Q: What does PET-OMat-S (machine-learned potential) give for the (001) surface of In2B (Pnnm) (5.7 Å film)?
A: The E<sub>surf</sub> is 0.6 J m-2.

Q: What does LAK give for the sphalerite-type cadmium selenide (110) surface (8.8 Å film) (remark: doubtful: it includes the strain energy of another functional's geometry)?
A: The E<sub>surf</sub> is 0.4 J m-2.

Q: What does RPBE give for potassium zinc lanthanum hydride (KZnLaH<sub>6</sub>) (No. 156)?
A: The computed widest band gap in the vicinity of the Fermi level is 1.643 eV and the computed highest occupied to lowest unoccupied eigenvalue gap is 1.643 eV.

Task: estimate the GGA-PBEsol result for a slab cut parallel to the (001) plane of intermetallic TiCu<sub>2</sub> (about 9 Å thick (on the ordered crystal's own axes), with Co for the outermost Cu).
Answer: DOS near E<sub>F</sub> (about ±0.2 eV) 0.979 states/eV per atom, electron spin polarization in an energy window around E<sub>F</sub> -27.68 % and maximum local spin moment 0.631 Bohr magnetons

In the lab, ZnTe (cubic, F-43m) shows a formation enthalpy of -120 kJ/mol, or -0.622 eV/atom.
Q: What does AM05 give for hexagonal zinc telluride (No. 186)?
A: The ΔH<sub>f</sub> is -0.3 eV/atom.

Q: What does GGA-PBE give for Al<sub>3</sub>In<sub>3</sub>P<sub>2</sub>Sb<sub>4</sub> (No. 156)?
A: The incompressibility is 48 GPa.

Q: What does GGA-PBEsol give for Al6P3As2Sb (C2)?
A: The lattice constant a is 12.64 Å, the unit-cell parameter b is 5.650 Å and the unit-cell parameter c is 7.998 Å.

Task: estimate the GGA-PBE result for the (010) surface of HfZr2Ni3Al3 (Amm2) (5.9 Å film).
Answer: DOS near E<sub>F</sub> (about ±0.2 eV) 1.000 states/eV per atom

Task: estimate the SevenNet-0 (machine-learned potential) result for the (110) surface plane of LiCoO2 (lithium cobalt oxide) (P4/mmm, no. 123) (d_slab = 6.3 Å).
Answer: E<sub>surf</sub> 0.3 J m-2

Task: estimate the PBE0@PBE result for the CaSrSTe (11-20) surface (No. 160) (4.4 Å film).
Answer: computed bandgap 3.9 eV

Task: estimate the GGA-PBE result for hafnium vanadium oxide (Hf<sub>3</sub>VO<sub>8</sub>) (No. 8) (remark: doubtful).
Answer: orientationally averaged effective hole mass (harmonic average) 7.779 m0

When TiO2 (P42/mnm) is measured, the ionisation energy is 8 eV ((110) face).
Task: estimate the GGA-PBEsol result for the (100) surface of rutile TiO2 (P42/mnm) (6.9 Å film).
Answer: valence band maximum below the vacuum level 7.8 eV

In experiments on the (110) surface of InP (F-43m), the ionisation energy is 5.69 eV (zincblende, (110) face, 300 K, photoemission).
Q: What does optB86b-vdW give for the cubic indium phosphide (110) surface (No. 216) (16.8 Å film)?
A: The valence band maximum below the vacuum level is 5.3 eV.

Experiment gives bulk AlCu (body-centered orthorhombic) a band gap of 0 eV (metallic, no gap).
Q: What does WC give for the intermetallic AlCu (10-10) surface (No. 166) (7.1 Å film)?
A: The computed bandgap is 0.0 eV.

Measurements on MgZnO2 (alloy, P63mc) find a band gap of 4.5 eV (film).
Q: What does GGA-PBE give for magnesium zinc oxide (MgZnO<sub>2</sub>) (No. 12)?
A: The computed minimum vertical band gap is 2.476 eV.

Task: estimate the GGA-PBE result for In3W (Fm-3m).
Answer: DOS near E<sub>F</sub> (about ±0.4 eV) 1.112 states/eV per atom and highest zone-center phonon frequency of the computed cell 118.2 1/cm

Task: estimate the GGA-PBE result for Cd6S3Te2Se (P31m).
Answer: m<sub>e</sub>* 0.07 m0

Q: What does PBE+D3(BJ) give for a sheet of SnTaVS6 (P312) (1 layer)?
A: The computed bandgap is 0.0 eV.

Q: What does r²SCAN give for the L12 AgAu<sub>3</sub> (111) surface (No. 221) (7.0 Å film)?
A: The E<sub>surf</sub> is 0.9 J m-2.

Task: estimate the GLLB-SC result for hafnium zirconium titanium sulfide (HfZrTi<sub>2</sub>S<sub>8</sub>) (No. 3) (remark: doubtful).
Answer: m<sub>e</sub>* 0.76 m0

Q: What does PW91 give for CoNi2S4 (I41/amd)?
A: The DOS near E<sub>F</sub> (about ±0.4 eV) is 0.558 states/eV per atom.

Task: estimate the GGA-PBE result for the Bi<sub>Nb</sub> defect in niobium molybdenum nitride (NbMoN<sub>2</sub>) (No. 194) (1 in 8) (remark: doubtful).
Answer: substitutional energy 5.7 eV

Task: estimate the r²SCAN result for a neutral Pt vacancy in ZrPtSi2 (Pmc21) (32-atom cell, from the pure elements).
Answer: energy of formation 2.4 eV

Q: What does LDA (VWN) give for the (010) surface of TiSi (Cmmm) (8.3 Å film)?
A: The DOS near E<sub>F</sub> (about ±0.2 eV) is 0.867 states/eV per atom.

Experiment gives Ba2BiTaO6 (R-3) a band gap of 3.2 eV (film, 40 nm, optical absorption).
Task: estimate the revPBE result for the V<sub>Ba</sub><sup>0</sup> defect in barium bismuth tantalum oxide (Ba<sub>2</sub>BiTaO<sub>6</sub>) (No. 6) (30-atom cell).
Answer: computed widest band gap in the vicinity of the Fermi level 2.516 eV and computed highest occupied to lowest unoccupied eigenvalue gap 0.211 eV

Task: estimate the r2SCAN+rVV10 result for rhodium triantimonide (RhSb<sub>3</sub>) (No. 204).
Answer: computed highest occupied to lowest unoccupied eigenvalue gap 0.000 eV

Q: What does LDA give for a sheet of WMoO6 (Pm) (2 layers) (remark: doubtful)?
A: The valence band maximum below the vacuum level is 8.0 eV.

Q: What does LDA give for In4Ga6ScAlN12 (Cm)?
A: The m<sub>e</sub>* is 0.11 m0.

Task: estimate the GGA-PBEsol result for Fe2Ni (C2/m).
Answer: magnetic moment 1.8 Bohr magnetons per atom

Q: What does PET-MAD-S 1.6 (machine-learned potential) give for the V<sub>Mg</sub><sup>0</sup> defect (site 4 of 4) in magnesium gallium antimonide (Mg<sub>6</sub>GaSb) (No. 25) (32-atom cell, from the pure elements)?
A: The energy of formation is 0.1 eV.

Q: What does SevenNet-l3i5 (machine-learned potential) give for sodium lithium sulfide (Na<sub>3</sub>LiS<sub>4</sub>) (No. 187)?
A: The lowest zone-centre optic mode frequency (negative when imaginary) is -43.80 1/cm.

Task: estimate the RPBE result for a neutral H interstitial in CoTe2 (Pnnm) (24-atom cell).
Answer: DOS near E<sub>F</sub> (about ±0.4 eV) 0.734 states/eV per atom